Measurements on unstrained Al2Au (Fm-3m) find a volume of 18.00 Å³/atom (diffraction). PET-OMat-S (machine-learned potential) gives purple plague (Al2Au) (uniaxial [001] strain of -1.5%) a volume of 19 Å³/atom.

DFT (PBE) predicts that anti-Ruddlesden–Popper Ca4As2O has a hole mass (harmonic mean over directions) of 0.341 m_e.

PBE+U predicts that monoclinic GdLi3Br6 [C2/c, no. 15] has a volume of 28 Å³/atom.

DFT (PBE) predicts that orthorhombic SnTiBa2O6 [Pmm2, no. 25] (uniaxial [001] strain of -0.8%) has a volume of 14 Å³/atom.

DFT (PBE) gives monoclinic ordered CdS0.1Se0.9 [Cm, no. 8] (under +4.5% shear between [010] and [100]) a theoretical smallest direct gap of 0.506 eV.

DFT (PBE) predicts that Ga2Al2NAs3 [R3m] has a density of 4.355 g/cm³, a mean distance to the nearest neighbour of 2.288 Å, a lattice constant a of 3.873 Å, a lattice constant c of 38.05 Å and a mean distance from the N site to its 4 nearest neighbours of 2.210 Å.

PET-OMat-S (machine-learned potential) gives orthorhombic Ga2Hg3Pt3 [Pmm2, no. 25] (remark: doubtful: it relaxed to a cell whose proportions differ from the given one's by over 8%) an energy of formation of -0.1 eV/atom.

MACE-MPA-0 (machine-learned potential) gives monoclinic TaAlSr2Se6 [C2/m, no. 12] an energy of formation of -1.2 eV/atom.

SevenNet-0 (machine-learned potential) predicts that rhombohedral BiLiO3 [R-3c, no. 167] has an elastic constant C44 of 59.06 GPa.

GW (G0W0 from PBE) predicts that rhombohedral ordered Hg0.5Mg0.5Se0.5Te0.5 [R3m, no. 160] (under +2.25% shear between [11-20] and [0001]) has a theoretical band gap of 0.9 eV.

rev-vdW-DF2 predicts that brucite-type H2NiO2 (2 GPa) has a net moment of 0.4 μB/atom.

DFT (PBE) predicts that orthorhombic NiPtCoFe [Pmmm, no. 47] (-1.6% equibiaxial strain in (001)) has a density of states within about 0.2 eV of the Fermi level of 0.669 states/eV per atom, a mean Fermi velocity of 3.536 10⁵ m/s, a spin polarisation near the Fermi level of -42.93 %, a largest spin moment on one atom of 2.884 μB, an energy relative to the unstrained cell of 6.643 meV/atom and a mean in-plane stress, positive in tension of -5.324 GPa.

DFT (PBEsol) gives rhombohedral NbErC2 [R-3m, no. 166] a density of 9.469 g/cm³, a mean distance to the nearest neighbour of 2.281 Å, a lattice constant a of 3.240 Å and a mean distance from the Er site to its 6 nearest neighbours of 2.404 Å.

Measurements on ZnGeAs2 (I-42d) find a = 5.672, c = 11.153 Å (chalcopyrite, 298 K) and a density of 5.29 g/cm³ (298 K, pycnometry). DFT (PBEsol) gives chalcopyrite ZnGeAs2 [I-42d] a lattice constant a of 5.661 Å, a lattice constant c of 11.20 Å, a density of 5.327 g/cm³, a mean distance to the nearest neighbour of 2.441 Å and a shortest distance from Zn to another atom of 2.439 Å.

mBJ gives trigonal ordered Mg2Ge0.5Si0.5O4 [P3m1, no. 156] a hole mass (harmonic mean over directions) of 4.445 m_e.

DFT (PBE) gives rhombohedral SrAsFeReO6 [R3, no. 146] an energy of formation of -1.6 eV/atom.

DFT (PBE) gives trigonal InLiTl2Cl6 [P-3m1, no. 164] (uniaxial [0001] strain of -1%) a lattice constant a of 7.227 Å, a lattice constant c of 6.308 Å, a density of 4.325 g/cm³, a mean distance to the nearest neighbour of 2.707 Å, a shortest distance from In to its first shell of neighbours of 2.539 Å and a longest distance from In to its first shell of neighbours of 2.539 Å.

PBE+D3(BJ) predicts that monoclinic InB5N4P2 [Cm, no. 8] has an energy of formation of -0.2 eV/atom.

In experiments on unstrained PbF2 (CaF2 type, Fm-3m), the band gap is 5.0 eV (approximate). GLLB-SC predicts that alpha-PbF2 [Pnma, no. 62] (+1.2% equibiaxial strain in (001)) has a theoretical smallest direct gap of 7.200 eV.

DFT (PBEsol) gives hexagonal MoHfN2 [P-6, no. 174] a volume of 11 Å³/atom.

DFT (LDA) predicts that a freestanding sheet of ordered Hf0.8Zr0.2S2 (+2% in-plane uniaxial strain perpendicular to the shortest lattice vector) has an electron affinity of 5.4 eV.

Experimentally, FeTe (P63/mmc) has a = 3.8, c = 5.651 Å (NiAs type, 298 K). Experimentally, FeTe (tetragonal, P4/nmm) has a density of 6.8 g/cm³ (298 K). DFT (r2SCAN) predicts that hexagonal FeTe [P6_3/mmc, no. 194] has a density of 7.634 g/cm³, a mean distance to the nearest neighbour of 2.657 Å, a lattice constant a of 4.252 Å, a lattice constant c of 5.098 Å and a mean distance from the Fe site to its 8 nearest neighbours of 2.712 Å.

DFT (PBEsol) gives monoclinic ordered Sc0.5Al0.25Ga0.25N [Cm, no. 8] a mean electron mass of 0.39 m_e.

AM05 gives tetragonal ordered Sr0.5Ca0.5WO3 [P4/mmm, no. 123] a density of states within about 0.2 eV of the Fermi level of 0.307 states/eV per atom.

In experiments on RbGeI3 (Pm-3m), the volume is 43.07 Å³/atom (diffraction). vdW-DF-cx predicts that rhombohedral RbGeI3 [R3m, no. 160] has a volume of 41 Å³/atom.

DFT (PBE) predicts that trigonal ZnBe5Hg3Cd3S12 [P31m, no. 157] (-3% equibiaxial strain in (0001)) has a volume of 20 Å³/atom.

HSE06@PBE predicts that β-Na3SbS4 (uniaxial [111] strain of -1%) has a theoretical band gap of 3.0 eV.

As measured, InPd2 (Pnma) has a formation enthalpy of -0.6261 eV/atom (powder, 320 K, liquid-tin solution calorimetry). revTPSS predicts that hexagonal InPd2 [P6_3/mmc, no. 194] (remark: doubtful: it includes the strain energy of another functional's geometry) has an energy of formation of -0.5 eV/atom.

PET-OMAD-S (machine-learned potential) gives monoclinic NbTa5C6 [C2/m, no. 12] (uniaxial [100] strain of +0.8%) an energy relative to the unstrained cell of 0.643 meV/atom and a uniaxial stress, positive in tension of 2.369 GPa.

PET-MAD-S 1.6 (machine-learned potential) predicts that hexagonal Ga5Hg [P-6m2, no. 187] (remark: without LO-TO splitting) has a top optical phonon of 150 cm-1.

DFT (r2SCAN) gives TaCrN2 [P4/mmm] a density of 10.77 g/cm³, a mean distance to the nearest neighbour of 2.137 Å, a lattice constant a of 3.069 Å, a lattice constant c of 4.274 Å and a mean distance from the Cr site to its 6 nearest neighbours of 2.159 Å.

DFT (PBE) gives trigonal AlNbTiC [P-3m1, no. 164] (+0.75% equibiaxial strain in (0001)) a volume of 15 Å³/atom.